[LDA] ordered Hf₀.₅Zr₀.₅N (No. 187) (remark: doubtful): mean Fermi velocity = 4.855 10⁵ m/s
[GGA-PBEsol] HgS (mercuric sulfide) (No. 186): volume = 26 Å³/atom; vs expt.: HgS (F-43m): volume = 25.05 Å³/atom (diffraction)